DFT results

Formula; Symmetry; System; Theory; Remark; Result; expt.
tetragonal MgSeO4; I-4, #82; (100) face, 5.4 Å thick; HSE; -; calculated Eg 5.75 eV; -
Ti6CN2O3; C2/m; (100) surface, 19.1 Å film; HSE12; doubtful: it includes the strain energy of another functional's geometry; surface formation energy 1.52 J m-2; -
tetragonal HfTi4N4; I4/m, #87; neutral titanium self-interstitial, calculated in a cell of 36 atoms; OFR2; -; density of states N(E) averaged over approximately EF ± 0.4 eV 0.487 states/eV per atom; -
tetragonal Sc4BiSe3; I4/mmm, #139; -; PET-OMat-S (machine-learned potential); -; "polycrystalline shear modulus in the Voigt-Reuss-Hill approximation 34.08 GPa; E_Hill 88.23 GPa; second-order elastic constant C11 162.6 GPa; second-order elastic constant C12 24.17 GPa; second-order elastic constant C13 25.67 GPa; second-order elastic constant C33 167.7 GPa"; -
monoclinic InAlSe2; C2/c, #15; (001) face, 22.1 Å thick; r²SCAN; -; surface formation energy 0.46 J m-2; -
triclinic Pb4Sn3Te7; P-1, #2; neutral vacant tellurium site (next to 2 Pb and 4 Sn), 28-atom supercell, elemental reference states; r²SCAN; doubtful: it includes the strain energy of another functional's geometry; E_f 2.18 eV; -
tetragonal Ag2CuSnSe4; I-4, #82; gold replacing copper, substituted fraction x = 1/4; r²SCAN; -; density of states N(E) averaged over approximately EF ± 0.4 eV 0.536 states/eV per atom; -
hexagonal Sc4GaC2Bi; P-6m2, #187; (11-20) face, 8.4 Å thick; HISS; -; workfunction 2.71 eV; -
tetragonal Pd5AuIn2; I4/mmm, #139; neutral vacant palladium site (next to 2 Au, 4 In and 6 Pd), 32-atom supercell, elemental reference states; r²SCAN; -; E_f 1.17 eV; -
MgZnGa4O8; R3m; neutral Ga vacancy (6-fold site), 56-atom cell; HSE; doubtful; calculated occupied-unoccupied gap 0.669 eV; -
rhombohedral SrCaNI; R-3m, #166; (11-20) face, 9.6 Å thick; GGA-PBEsol; -; calculated Eg 1.04 eV; -
hexagonal ErCuPb; P63mc, #186; -; SevenNet-0 (machine-learned potential); -; ΔEf -0.39 eV atom⁻¹; -
trigonal SrMg2F6; P-31m, #162; copper replacing magnesium, substituted fraction x = 1/6; HSE; -; "a 5.272 Å; unit-cell parameter c 5.206 Å; mean dopant–neighbour distance over the 6 closest atoms 2.035 Å; volumetric strain based on volume per atom 0.707 %"; -
InGa4N4Sb; Imm2; -; WC; -; calculated Eg 0.00 eV; -
tetragonal Y2Rh2Au; P4/mbm, #127; -; GGA-PBEsol; -; mean atomic volume 19.5 Å3/atom; -
monoclinic YCo3O6; C2/m, #12; -; HSE; -; "calculated largest energy gap near the Fermi level 4.137 eV; calculated occupied-unoccupied gap 4.137 eV"; -
GaAl5Sb6; R3; Sn substituting for Ga, 1 in 4; HSE; doubtful: it includes the strain energy of another functional's geometry; substitutional energy 1.30 eV; -
tetragonal TaNb2Mn3; P4/mmm, #123; -; AM05; -; density of states N(E) averaged over approximately EF ± 0.4 eV 0.499 states/eV per atom; -
perovskite GdNiO3; Pnma, #62; nitrogen replacing oxygen (4-fold site), substituted fraction x = 1/24; HSE; -; highest spin magnetic moment among all atomic sites 6.936 Bohr magnetons; -
monoclinic Ca2Mg3Au2Ga; Cm, #8; (010) face, 10.9 Å thick; r²SCAN; -; workfunction 3.31 eV; -
monoclinic K2OsBr6; C2/m, #12; -; optPBE-vdW; doubtful: it includes the strain energy of another functional's geometry; ΔEf -1.17 eV atom⁻¹; -
4Ha-TaSe2; -; iodine replacing selenium (site 1 of 4), substituted fraction x = 1/24; rVV10; -; substitutional energy 0.00 eV; -
Ti2Pd3Au4; C2/m; -; LDA; -; mean atomic volume 15.2 Å3/atom; -
rhombohedral Cs3TeO3F3; R3, #146; nitrogen replacing oxygen, substituted fraction x = 1/9; HSE; -; "a 6.821 Å; unit-cell parameter c 16.63 Å; average distance from the dopant atom to the nearest neighboring atom 1.943 Å; volumetric strain based on volume per atom 1.067 %"; -
Ga6Al2Se5S3; P3m1; neutral H interstitial, 48-atom cell, from the pure elements; PET-OMAD-S+D3(BJ) (machine-learned potential); doubtful; E_f 0.85 eV; -
monoclinic WSe3; P21/m, #11; -; r2SCAN+rVV10; -; density of states N(E) averaged over approximately EF ± 0.4 eV 0.352 states/eV per atom; -
MoRh2Co; I4/mmm; (100) surface, 3.8 Å film; r2SCAN+rVV10; doubtful; near-EF spin polarization 10.62 %; -
BaPd2Sb2; -; (100) film, about 7 Å thick, with Pt for the outermost Pd; HSE; -; calculated Eg 0.00 eV; -
tetragonal HfCoAl5; P4/mmm, #123; neutral antisite aluminum on the hafnium sublattice, calculated in a cell of 28 atoms; rSCAN; -; density of states N(E) averaged over approximately EF ± 0.4 eV 0.348 states/eV per atom; -
AlB2-type VB2; P6/mmm, #191; (10-11) face, 15.6 Å thick; PBEsol+DMFT; -; calculated Eg 0.00 eV; bulk VB2 (P6/mmm): band gap 0 eV (a metal, no gap)
orthorhombic Ba4Pd2TeS; Imma, #74; -; r²SCAN; -; "hole conductivity effective mass (directional harmonic mean) 0.253 mₑ; mixing enthalpy with respect to Imma Ba2PdS and Imma Ba2PdTe 38.30 meV/atom"; -
KCdSbCl6; P312; -; r²SCAN; doubtful; electron effective mass m* 1.19 mₑ; -